[SevenNet-0 (machine-learned potential)] rhombohedral indium gallium oxide InGa₃O₆ [R3], substitutional Al impurity at the Ga site (site 3 of 3), 1-in-12 replacement: ΔE_sub = -2.77 eV
[MACE-MPA-0 (machine-learned potential)] monoclinic Mn-Fe-Co compound Mn₂Fe₂Co [Cm]: polycrystalline shear modulus in the Voigt-Reuss-Hill approximation = 83.36 GPa, Young's modulus (Voigt–Reuss–Hill average) = 203.0 GPa, Voigt-Reuss-Hill Poisson ratio ν_VRH = 0.218, longitudinal acoustic velocity (polycrystalline average) = 5.190 km s⁻¹, speed of sound (shear waves, polycrystal) = 3.118 km s⁻¹, Debye temperature from elastic constants = 463.6 K
[EAM (force field)] CoNiAl2 [P21], (100) surface, 4.6 Å film: surface formation energy = 2.56 J/m^2
[GGA-PBE] orthorhombic cadmium mercury selenide CdHgSe₂ [Pmn2₁]: V/N = 30.2 Å³ per atom
[HSE06@PBE] trigonal strontium tin molybdenum oxide SrSnMoO₆ [P312], (11-20) face, 8.0-Å-thick slab: electron affinity = 5.04 eV
[r2SCAN meta-GGA] AlGa3SbAs3 [R3m] (remark: doubtful: it includes the strain energy of another functional's geometry): excess enthalpy over a mechanical mixture of P-43m Al₄SbAs₃ and P-43m Ga₄SbAs₃ = 1.810 meV atom⁻¹
[GGA-PBEsol] CoWP [Pnma]: electronic density of states near the Fermi level (within about 0.4 eV) = 0.610 states/eV per atom
[GGA-PBEsol] rhombohedral scandium aluminum gallium oxide Sc₂AlGaO₆ [R3] (remark: doubtful): m_h* (harmonic average over directions) = 1.067 m₀
[PET-MAD-S 1.6 (machine-learned potential)] C15 CaAl₂ [Fd-3m], substitutional In impurity at the Al site, 1-in-16 replacement: ΔE_sub = -0.11 eV
[r2SCAN+rVV10] BaAg2SnSe4 [I222], (010) surface, 7.7 Å film (remark: doubtful: it includes the strain energy of another functional's geometry): surface formation energy = 0.37 J/m^2
[GLLB-SC] α-platinum(IV) oxide [P-3m1]: electron effective mass = 1.05 m₀
[GGA-PBEsol] tetragonal AGS (remark: doubtful): static k value = 10.2 [experimental value: static permittivity = 8.37 (chalcopyrite)]
[PET-OMat-S+D3(BJ) (machine-learned potential)] weberite-type Na₂NiAlF₇: V/N = 12.0 Å³ per atom
[DFT-LDA] monoclinic cadmium titanium chloride CdTiCl₆ [C2], 2D form, 2L: ionization potential = 7.93 eV
[GGA-PBE] orthorhombic tungsten iron boride W₂FeB₂ [Immm], (100) face, 9.5-Å-thick slab (remark: doubtful): mean nearest-neighbor separation = 2.073 angstrom, distance between the top and bottom atomic planes of the slab = 8.289 angstrom, minimum nearest-neighbour distance = 1.776 angstrom
[PET-MAD-S 1.6 (machine-learned potential)] monoclinic Al₂B₄P₅N [Cm]: V/N = 12.8 Å³ per atom
[HSE06 hybrid DFT] orthorhombic Na₂Mg₂SbAs [Pmma], (110) face, 6.7-Å-thick slab: ionization potential = 4.61 eV
[SCAN] rock-salt PbSe [Fm-3m], (001) surface, 15.5 Å film: ionization potential = 4.76 eV
[DFT-LDA] PbSbAsO6 [P312], (11-20) surface, 7.7 Å film: electron affinity = 5.10 eV
[PBE+rVV10L] monoclinic NbW₂S₄Se₂ [Cm], substitutional Al impurity at the W site (next to 3 S and 3 Se), dopant: Al, 25%: electronic density of states near the Fermi level (within about 0.4 eV) = 0.395 states/eV per atom
[GGA-PBE] orthorhombic titanium ruthenium oxide TiRuO₄ [Cmmm]: heat of formation = -1.94 eV/atom
[HSE06@PBE] Bi3SbTe6 [Pm], sheet, 2 layers: electron affinity = 4.24 eV
[PBE+D3(BJ)] InSe [R3m], sheet, 3 layers: electron affinity = 4.66 eV [experimental value: InSe (layered, R3m): electron affinity = 4.45 eV (few layers)]
[GGA-PBE] monoclinic hafnium titanium nitride HfTiN₂ [C2], neutral Ti vacancy (site 1 of 3), pure-element reservoirs, 36-atom supercell (remark: doubtful: it includes the strain energy of another functional's geometry): formation enthalpy = 2.38 eV